- POCl3 (Cmc21, orthorhombic): rev-vdW-DF2 D_calc 1.91 g/cm³, energy relative to the most stable decomposition products 22 meV per atom
- HoNiBC (P4/nmm): PBE (remark: 4f moments left out) magnetization M 0.00 Bohr magnetons per atom
- ZnAl2Se4 (I-4, tetragonal): r²SCAN average volume per atom 24.2 Å^3/atom [measured: volume = 23.58 Å³/atom (diffraction)]
- PdAs3 (Im-3): r²SCAN formation enthalpy -0.21 eV/atom
- Y8Pt7As5 (P4/mmm, tetragonal): r²SCAN D_calc 9.38 g/cm³, cohesive energy E_c 5.77 eV/atom, N(E_F) 0.46 per eV per atom
- Li3Co4Cr3O10 (C2, monoclinic): r2SCAN+U magnetization M 1.05 Bohr magnetons per atom
- La2AlO3N (Cmcm, orthorhombic): r²SCAN magnetization M 0.00 Bohr magnetons per atom
- BaAl2Se2S2 (F222, orthorhombic): HSE06 average volume per atom 27.6 Å^3/atom
- YB2C (Pbam, orthorhombic): r²SCAN magnetization M 0.00 Bohr magnetons per atom
- Ag3Au2In5Se10 (P1, triclinic): r2SCAN+rVV10 calculated band gap E_g 0.98 eV
- FeOs2O6 (P42/mnm, tetragonal): r2SCAN+U largest atomic magnetic moment 3.88 μB, net magnetization 0.00 T, unsigned degree of spin polarisation at E_F 0.0 %, energy of the lowest non-ferromagnetic order relative to the ferromagnetic state -65 meV per magnetic atom
- MnO (Cmc21, orthorhombic): HSE06 formation enthalpy -1.92 eV/atom [measured: MnO (manganosite, Fm-3m): formation enthalpy = -1.9963 eV/atom (298 K, calorimetry)]
- Tc2Al3 (P-3m1): r²SCAN K_0 151 GPa
- Mg(ClO4)2 (R-3): r²SCAN average volume per atom 13.7 Å^3/atom [measured: Mg(ClO4)2 (P21/c): volume = 12.82 Å³/atom (296 K, diffraction)]
- BaZnSiO4 (P63, hexagonal): PBE D_calc 4.53 g/cm³, energy relative to the most stable decomposition products 18 meV per atom, cohesive energy E_c 5.40 eV/atom
- BaAl2O(BO3)2 (C2, monoclinic), no spin: r²SCAN calculated minimum direct energy gap 5.14 eV [measured: BaAl2O(BO3)2 (R32): optical gap = 6.19 eV]